Formula & Space group & System & Method & Remark & Result & experiment \\
\hline
TlAgZn2As2Se4S2 & I222, #23 & - & DFT-r2SCAN & - & net spin moment 0.0 Bohr magnetons per atom & - \\
Ta(AsO3)(TeO3) & P21, #4 & - & r2SCAN+rVV10 & - & K_0 39 GPa & - \\
Y2Sc2Te3Se2S2 & P-1, #2 & - & r2SCANh & - & net spin moment 0.0 Bohr magnetons per atom & - \\
AgAlSi2As4 & I-4, #82 & temperature: 600, bands: hse06, carriers: electrons, doping: 19 & perturbation theory (r2SCAN) & - & clamped-ion permittivity ε_∞ used for AMSET transport calculations 12.1 & - \\
Cu3TiTe4 & P-43m & - & r2SCAN+rVV10 & - & calculated E_g 0.0 eV & - \\
CaGa2N2 & P63/mmc, #194 & - & DFT-HSE06 & - & calculated lowest direct bandgap 2.42 eV; calculated electronic band gap E_g with SOC included 2.42 eV & - \\
Ag2AlBSe4 & I-4, #82 & - & DFT-HSE06 & - & calculated lowest direct bandgap 2.42 eV & - \\
Cu2In9N8 & I-4m2, #119 & - & DFT-r2SCAN & - & cell volume per atom 16 Å3/atom & - \\
Li3PtGe2 & I41/amd, #141 & - & DFT-r2SCAN & - & bulk resistivity at room temperature 26 micro-ohm cm & - \\
Rb3CuO2F2 & Cmcm, #63 & (1 3 0) surface & r2SCAN+rVV10 & - & surface energy σ 0.4 J m⁻² & - \\
Li5Ir4H & P63/mmc, #194 & - & r2SCAN+rVV10 & - & calculated density 11.16 g/cm³; decomposition energy (negative if stable) 33 meV atom⁻¹; cohesive energy (E_coh) 4.33 eV/atom; DOS at the Fermi level 0.43 per eV per atom & - \\
MgCdSi2P4 & Pc, #7 & - & HSEsol & - & calculated E_g 2.4 eV & - \\
Cu2TaNbO6 & C2/m & - & r2SCAN+U & - & K_0 57 GPa & - \\
Rb2LiAlF6 & Fm-3m & - & DFT-r2SCAN & - & formation energy -3.5 eV/atom & - \\
SmHfZr4GeNbO16 & P2221, #17 & - & DFT-r2SCAN & - & calculated density 6.69 g/cm³; decomposition energy (negative if stable) 38 meV atom⁻¹ & - \\
Cu5ZnSi & P4/mmm, #123 & - & DFT-r2SCAN & - & cell volume per atom 13 Å3/atom & - \\
Mg5Ga6O14 & C2/m, #12 & - & DFT-r2SCAN & - & calculated E_g 3.7 eV & - \\
MoTc2C2 & P63/mmc, #194 & (10-10) surface & DFT-r2SCAN & - & work function 4.8 eV & - \\
InGaO3 & R-3, #148 & carriers: electrons & a thermal average over PBEsol's bands (fitted to HSE06's) & - & m*_cond (electrons, HSE06 bands) 0.236 m_0 & - \\
Zn3NF3 & Pm-3m, #221 & temperature: 300 & DFT-r2SCAN & - & κ_ph ∥ c (300 K, BTE, r2SCAN) 5.74 W/m-K & - \\
stannic oxide & Pbca, #61 & - & DFT-HSE06 & - & calculated E_g 3.1 eV & SnO2 (phase not stated): band gap = 3.5 eV (before swift heavy ion irradiation) \\
Bi2HfO4Se & P21/c & - & r2SCAN+rVV10 & - & calculated E_g 1.3 eV & - \\
InAsSe & Pnma & - & r2SCAN+rVV10 & - & modulus of rigidity (G) 13 GPa; elastic modulus 33 GPa & - \\
titanium monoxide & P-62m, #189 & - & DFT-PBEsol & - & net spin moment 0.0 Bohr magnetons per atom & - \\
CdAlSiAs3 & Cc, #9 & (0 1 0) surface & DFT-r2SCAN & - & surface energy σ 0.6 J m⁻² & - \\
LiGa2AsS2 & I-4m2, #119 & - & TASK & - & calculated E_g 2.3 eV & - \\
ZnInGaGeN4 & I-4, #82 & (1 1 2) surface & DFT-r2SCAN & may be polar & surface energy σ 2.0 J m⁻² & - \\
Te2SO7 & Pmn21, #31 & - & DFT-r2SCAN & - & low-frequency dielectric constant 15 & - \\
pyrite-type ruthenium disulphide & - & - & DFT-r2SCAN & - & modulus of rigidity (G) 132 GPa; elastic modulus 319 GPa & - \\
Sc2GaGeO2 & P-4m2, #115 & spin-orbit: if heavy & DFT-r2SCAN & - & r2SCAN resistivity of a square wire of width 8 nm at 300 K, including any spin-orbit correction 24.3 micro-ohm cm & - \\
wurtzite gallium(III) arsenide & P63mc, #186 & - & DFT-r2SCAN & - & cell volume per atom 23 Å3/atom & GaAs (F-43m): volume = 22.59 Å³/atom (diffraction) \\
Zn3Be2S5 & C2 & - & ensemble Monte Carlo (on r2SCAN's valleys corrected by HSE06) & - & v_drift (electrons, F = 100 kV/cm) 1.14 10⁷ cm/s & - \\